Calculated properties

crystal & space group & system & method & remark & result & measured \\
\hline
STe2Zn3 & C222, No. 21 & P2 ordering & DFT (PBEsol) & - & cell volume per atom 22.4 A^3/atom & - \\
tantalum niobium boride TaNb3B4 & Pm-3m, No. 221 & +1.6% strain applied along the [110] axis & rev-vdW-DF2 & - & calculated E_gap 0.00 eV & - \\
TiZnSn intermetallic & P63/mmc, No. 194 & - & HSE12s & doubtful & cell volume per atom 18.3 A^3/atom & - \\
aluminum gallium tin sulfide AlGa3Sn4S4 & Pm, No. 6 & under 4.5 GPa & rVV10 & doubtful: the cells may differ in a second way, such as a distortion that only some of them made, so their differences needn't come from the stated change & cell volume per atom 22.7 A^3/atom & - \\
SiBi4Te7 & P-3m1 & at 8 GPa & LDA (VWN) & doubtful: the gap is so narrow that the bands may be crossed or inverted & calculated E_gap 0.04 eV & - \\
Cl2GeSc2 & R-3m, No. 166 & - & r2SCAN+D3(BJ) & - & mass density 3.484 g/cm3; avg. NN distance rNN 2.651 Å; lattice constant a 3.767 Å; c 27.16 Å; Sc-site bond length averaged over the 6 nearest neighbours 2.659 Å & - \\
magnesium zinc lanthanum germanide MgZnLa2Ge2 & Immm, No. 71 & - & hybrid DFT (HSE06) & without LO-TO splitting & highest phonon wavenumber at q = 0 (without LO–TO splitting) 250 1/cm & - \\
Sc3CoIn2 & P4/mmm & at 5 GPa & DFT (PBEsol) & - & cell volume per atom 18.3 A^3/atom & - \\
MnCo3 intermetallic & P63/mmc, No. 194 & - & hybrid DFT (HSE06) & - & average DOS within approximately ±0.2 eV of the Fermi level 0.187 states/eV per atom; spin polarization ratio near the Fermi energy 35.55 %; max. atomic spin moment ms 4.051 μB & Co0.75Mn0.25 (alloy, Fm-3m): ordered moment 0.6 μB (for Co, average moment) \\
BiGd4N4Sb & P4/mmm, No. 123 & - & MACE-MPA-0 (machine-learned potential) & doubtful: it relaxed to a cell whose proportions differ from the given one's by over 8%; without LO-TO splitting & highest phonon wavenumber at q = 0 (without LO–TO splitting) 498 1/cm & - \\
cesium gold sulfide CsAuS2 & Cmcm, No. 63 & - & DD-r2SCANH & - & calculated E_gap 2.84 eV & - \\
MnIrCoSn intermetallic & F-43m, No. 216 & - & hybrid DFT (HSE06) & - & average DOS within approximately ±0.2 eV of the Fermi level 0.246 states/eV per atom; spin polarization ratio near the Fermi energy 25.44 %; max. atomic spin moment ms 3.932 μB & - \\